Computed values

Calculations on Ruddlesden–Popper Ba3Zr2O7 with DFT-LDA (remark: doubtful: it includes the strain energy of another functional's geometry) yield a heat of formation of -3.57 eV atom⁻¹.
Calculations on beta-tridymite SiO2 in P63/mmc (+1.6% biaxial strain in the (10-10) plane, other dimensions held) with DFT (PBE) (remark: doubtful) yield a directionally averaged hole effective mass (harmonic mean) of 1.516 mₑ.
Calculations on BaCa2Ti3O9 in Cmmm, orthorhombic (at 3 GPa) with DFT (PBE) yield a mean atomic volume of 12.0 Å^3/atom.
With r2SCAN meta-GGA, we obtain for YTaAg2Cu8 in R3m, rhombohedral (+2% biaxial strain in the (0001) plane) a lattice strain perpendicular to the (0001) planes of -1.551 %.
Calculations on ordered ZnS0.75Se0.25 in Pm, monoclinic (-0.75% uniaxial strain along [001]) with DFT (PBEsol) yield an electron effective mass m* of 0.15 mₑ.
Calculations on AlCl3 in C2/m (+0.75% biaxial strain in the (001) plane) with MACE-MPA-0+D3(BJ) (machine-learned potential) yield a mean atomic volume of 23.2 Å^3/atom. In the lab, unstrained AlCl3 (C2/m) shows a volume of 22.09 Å³/atom (diffraction).
With RPBE, we obtain for ordered Cd0.5Zn0.5Se in R3m, rhombohedral (+2% biaxial strain in the (0001) plane) a strain energy Es of 5.408 meV per atom and a mean in-plane normal stress in the tension-positive convention of 1.542 GPa.
Calculations on ordered In0.5Ga0.5Sb in Cm, monoclinic (+1.2% biaxial strain in the (100) plane) with PET-OMAD-S (machine-learned potential) yield a mean atomic volume of 32.0 Å^3/atom.